ZnRh2In in No. 225 (keeping the LiRh2In lattice) was studied in r2SCAN meta-GGA (remark: without LO-TO splitting), where its top optical phonon equals 212 cm-1.
B19 TiPd (+1.2% (100) biaxial strain) was studied in r2SCAN meta-GGA (remark: without LO-TO splitting), where its top optical phonon equals 241 cm-1.
Within HSE06 hybrid DFT, Rb2GaH5 in No. 107 (remark: without LO-TO splitting) is found to have a top optical phonon of 1736 cm-1.
monoclinic copper germanium sulfide (+0.5% (010) biaxial strain) was studied in PET-OMat-S (machine-learned potential) (remark: without LO-TO splitting), where its top optical phonon equals 371 cm-1.
Within SG4, PdSnTe2 in No. 166 (remark: without LO-TO splitting) is found to have a top optical phonon of 143 cm-1.
In the lab, unstrained CoSi (B20 cubic, P213) shows a highest zone-centre phonon of 423.4 cm⁻¹ (single crystal, 40 K, inelastic neutron scattering). Within HSE06 hybrid DFT, CoSi in Immm (+3.38% shear strain between [010] and [001]) (remark: without LO-TO splitting) is found to have a top optical phonon of 522 cm-1.
Within DFT (PBEsol), Zr2RuSi2 in No. 71 ([001] axis strained uniaxially by -1%) (remark: without LO-TO splitting) is found to have a top optical phonon of 442 cm-1.
Within rigid-ion Morse (force field), Ba2ZrSnO6 in P4/mmm (remark: without LO-TO splitting) is found to have a top optical phonon of 846 cm-1.
In the lab, unstrained Ga2O3 (β, C2/m) shows a highest zone-centre phonon of 763 cm⁻¹ (298 K, Ag(10), highest Raman-active mode). Ga2O3 (gallia) in No. 60 (-1% (100) biaxial strain) was studied in r2SCAN meta-GGA (remark: without LO-TO splitting), where its top optical phonon equals 753 cm-1.
Within DFT (PBEsol), In3Ga3P4Sb2 in No. 156 (remark: without LO-TO splitting) is found to have a top optical phonon of 353 cm-1.
Experimentally, P (orthorhombic A17 black phosphorus, Cmce) at ambient pressure has a highest zone-centre phonon of 467 cm⁻¹ (Raman). Within PET-OMat-S+D3(BJ) (machine-learned potential), P in R-3m (at 2 GPa) (remark: without LO-TO splitting) is found to have a top optical phonon of 587 cm-1.
Within PET-OMat-S+D3(BJ) (machine-learned potential), Al4P2AsSb in No. 38 (remark: without LO-TO splitting) is found to have a top optical phonon of 419 cm-1.
KNaTa2O6 in No. 225 was studied in DFT (PBEsol) (remark: without LO-TO splitting), where its top optical phonon equals 945 cm-1.
Within DFT (PBEsol), HfZr2TiN4 in No. 47 (remark: without LO-TO splitting) is found to have a top optical phonon of 592 cm-1.
As measured, unstrained BN (hexagonal layered (h-BN), P63/mmc) has a highest zone-centre phonon of 1365 cm⁻¹ (powder, Raman spectroscopy). w-BN in P63mc (+1.5% shear strain between [11-20] and [1-100]) was studied in PET-OMat-S (machine-learned potential) (remark: without LO-TO splitting), where its top optical phonon equals 1113 cm-1.
Within r²SCAN+D3(BJ), Bi3SbS3Te3 in No. 6 (remark: without LO-TO splitting) is found to have a top optical phonon of 233 cm-1.